C6Cl4O2 [P2_1/c], (001) in-plane biaxial strain of +1.5% by HSE06+D3 => theoretical energy band gap 2.60 eV
C2H6Zn [P21/c] by DFT (LDA) => theoretical energy band gap 3.96 eV
SnZrTe10 [Amm2], P = 8 GPa by MS-B86bl => theoretical energy band gap 0.00 eV
ZnAgPtPd [I4/mmm] by DFT-r2SCAN => theoretical energy band gap 0.00 eV
LaMg5Sr4 [P4/mmm] by r2SCAN+rVV10 => theoretical energy band gap 0.00 eV
Mn2Au5 [C2/m], spins ferromagnetic by DFT-r2SCAN => theoretical energy band gap 0.00 eV
L10 CoPt [P4/mmm], +3.38% shear strain between [100] and [001] by DFT-HSE06 => theoretical energy band gap 0.00 eV [experiment: unstrained CoPt (phase not stated): band gap 0 eV (metallic, no gap)]
Al4GaAs5 [I-4m2], +1% uniaxial strain parallel to [110] by DFT-HSE06 => theoretical energy band gap 2.06 eV
Fe5Ta4Ti [P4/mmm] by mBEEF (remark: doubtful) => theoretical energy band gap 0.00 eV
Ga4N3F3 [Cm] by DFT (LDA) => theoretical energy band gap 0.50 eV
CuMnAl4 [P4/mmm], at the lattice parameters of Ti4MnCu by DFT-HSE06 => theoretical energy band gap 0.00 eV
Ag2SrS2 [I4_1/amd], +1.5% uniaxial strain parallel to [100] by DFT-HSE06 => theoretical energy band gap 3.12 eV
SnHgLi2S2Te2 [Fmm2] by DFT-HSE06 => theoretical energy band gap 1.15 eV
Ga2Ni2PdRh [P4mm] by BEEF-vdW => theoretical energy band gap 0.00 eV
stannite-type SnHgCu2Te4 by DFT-HSE06 => theoretical energy band gap 0.36 eV
C6F4I2 [P2_1/c], P = 1 GPa by optB88-vdW => theoretical energy band gap 2.96 eV
Ni2Fe5Mn [P4/mmm] by DFT-r2SCAN => theoretical energy band gap 0.00 eV
Hg6TeS3Se2, two-dimensional crystal, isotropic in-plane strain of +1.6% by HSE06@PBE => theoretical energy band gap 1.03 eV
ScInN2 [P-6m2] by DFT-HSE06 => theoretical energy band gap 1.23 eV
SnRuLa3 [Pm-3m], P = 4 GPa by LDA+SOC => theoretical energy band gap 0.00 eV
Nb4Ta [C2/m], at the lattice parameters of ZrNb4 by DFT-PBEsol => theoretical energy band gap 0.00 eV
GeC [P6_3/mmc], -2.4% uniaxial strain parallel to [0001] by GW (G0W0 from HSE06) => theoretical energy band gap 0.84 eV
chalcopyrite GaLiSe2, at the lattice parameters of LiAlSe2 by DFT-HSE06 => theoretical energy band gap 3.23 eV [experiment: unstrained GaLiSe2 (I-42d): band gap 3.3 eV (powder, diffuse reflectance)]
Pd3FeMn4 [Pmmm] by DFT-r2SCAN => theoretical energy band gap 0.00 eV